Computed values

| compound | space group | system | theory | remark | result | experiment |
|---|---|---|---|---|---|---|
| Cu1 Li1 O2 | Cmcm | - | PBEsol | - | density 4.078 g/cm3; ⟨d_NN⟩ 1.875 Å; lattice parameter along the a axis 3.190 Å; unit-cell parameter b 10.04 Å; lattice constant c 5.215 Å; min. NN distance for Cu 1.812 Å | - |
| Pd1 Pt1 Te2 | P-3m1 | at 1 GPa | PBEsol | - | lattice parameter along the a axis 4.193 Å; lattice constant c 5.589 Å; density 10.86 g/cm3; ⟨d_NN⟩ 2.782 Å; smallest first-neighbour distance of palladium 2.794 Å; largest Pd–ligand distance in the first coordination shell 2.813 Å | - |
| Ag1 Cl6 Cs2 Gd1 | Fm-3m | - | PBEsol | - | magnetic moment 0.70 Bohr magnetons per atom | - |
| HfTiSi2O8 | Pmmm | - | PBE | - | calculated minimum direct band gap 1.577 eV | - |
| Al2 Ca1 Hf1 O6 | R32 | - | PBE | - | E_f -3.07 eV atom⁻¹ | - |
| Ca3 Se4 V1 | Pm-3m | - | RPBE+U | - | V/N 26.1 Å³ per atom | - |
| ordered Hg0.5Cd0.5S | P3m1 | - | PBEsol | - | V/N 25.2 Å³ per atom | - |
| Ge1 La2 Mg1 O6 | P4/mmm | - | SevenNet-l3i5 (machine-learned potential) | without LO-TO splitting | highest-frequency Γ mode without LO–TO splitting 702 1/cm | - |
| Li3 Pb1 | Fm-3m | - | SCAN | - | electronic density of states near the Fermi level (within about 0.2 eV) 0.307 states/eV per atom; average v_F 8.683 10⁵ m/s | - |
| Ba1 Ca1 Mg4 Sb4 | P2/m | - | PBE | - | directional harmonic mean hole mass ⟨1/m_h*⟩⁻¹ 0.235 m₀ | - |
| C1 N1 Ti3 | R-3 | - | PBE | - | electronic density of states near the Fermi level (within about 0.2 eV) 0.726 states/eV per atom | - |
| Li2SrTa2O7 | I4/mmm | +3% uniaxial strain along [001] | GW (G0W0 from PBE) | - | calculated minimum direct band gap 4.204 eV | Li2SrTa2O7 (Cmcm): optical gap = 3.9 eV (roughly, at an unstated temperature, by diffuse reflectance, on a powder) |
| barium sulfide | Pm-3m | - | PBE | - | calculated minimum direct band gap 1.605 eV | BaS (NaCl type, Fm-3m): smallest direct gap = 3.94 eV (single crystal, 2 K, direct gap at X point) |
| Ir1 Mo1 Se4 | - | two-dimensional crystal | PBEsol | - | ⟨d_NN⟩ 2.518 Å; separation of the outermost nuclei along the surface normal 3.409 Å; lattice parameter along the a axis 3.478 Å; unit-cell parameter b 5.710 Å; avg. 1NN shell distance (Se site) 2.582 Å | - |
| K2LiFeF6 | P-3m1 | - | HSEsol | - | magnetic moment 0.50 Bohr magnetons per atom | - |
| Bi1 Sb1 Te3 | - | two-dimensional crystal, +1.5% biaxial strain in its plane | HSE06@PBE | - | calculated band gap E_g 1.05 eV | - |